DFT results

NaBaP3O9 (space group P212121), on the r2SCAN structure
functional: DD-RSH-CAM with spin-orbit coupling
calculated band gap: 10.4 eV

pyrite-type nickel disulphide (space group Pa-3), with r2SCAN cell and atomic positions
functional: G0W0@r²SCAN
calculated band gap: 1.0 eV
experiment: band gap = 0.3 eV (pyrite)

Mn3O4 (space group I41/amd)
functional: r²SCAN0
calculated band gap: 4.0 eV

LaOs2 (space group P63/mmc)
functional: optB86b-vdW
spin magnetic moment μS on the osmium atom: 0.00 μB

orthorhombic lanthanum iron oxide (space group Pnma)
functional: r²SCAN+U
remark: in its own antiferromagnetic order
magnetic moment per atom: 0.0 μB per atom
experiment: saturation moment per atom = 0.0088 μB (orthorhombic perovskite, single crystal, in a saturating field, weak ferromagnetic moment of canted antiferromagnet)

lacunar spinel GaV4S8 (space group F-43m)
functional: r²SCAN0
calculated band gap: 2.4 eV
experiment: band gap = 0.2 eV (single crystal, 300 K, extrapolation of the optical conductivity edge)

ReSi (rhenium monosilicide) (space group P213)
functional: vdW-DF2
unit-cell edge length a: 4.908 Å
experiment: a = 4.774 Å (FeSi type)

iridarsenite (iridium diarsenide)
functional: rev-vdW-DF2
average volume per atom: 18 Å³/atom
experiment: volume = 17.34 Å³/atom (diffraction)

β′-MgAg
functional: BLYP
bulk modulus B0: 57 GPa
experiment: bulk modulus = 67.6 GPa (beta', single crystal, 150 K, from single-crystal elastic constants)

B2 ScPt (space group Pm-3m)
functional: DFT (r2SCAN)
average volume per atom: 18 Å³/atom
experiment: volume = 17.45 Å³/atom (diffraction)

GdVO4 (space group I41/amd)
functional: DFT (r2SCAN)
average volume per atom: 14 Å³/atom
experiment: volume = 13.86 Å³/atom (293 K, diffraction)

BiSbTeSe2 (space group R3m)
functional: DFT (PBE)
average volume per atom: 32 Å³/atom

skutterudite iridium triantimonide
functional: BEEF-vdW
longitudinal sound speed cl: 4.33 km s⁻¹
transverse elastic wave velocity: 2.54 km s⁻¹
T_Debye: 280 K
experiment: longitudinal speed of sound = 4675 m/s, or 4.675 km/s (skutterudite, 298 K, ultrasonic), transverse speed of sound = 2717 m/s, or 2.717 km/s (skutterudite, 298 K, ultrasonic), Debye temperature = 303 K (skutterudite)

karrooite (magnesium dititanate) (space group Cmcm)
functional: vdW-DF2
formation energy from the elements: -3.3 eV per atom
experiment: formation enthalpy = -2508 kJ/mol (powder, 298 K, quoted from thermochemical tables)

caesium silver bismuth bromide double perovskite
functional: RPBE
formation energy from the elements: -1.1 eV per atom

EuMg2Sb2 (space group P-3m1)
functional: HSE06, corrected for spin-orbit coupling
formation energy from the elements: -0.9 eV per atom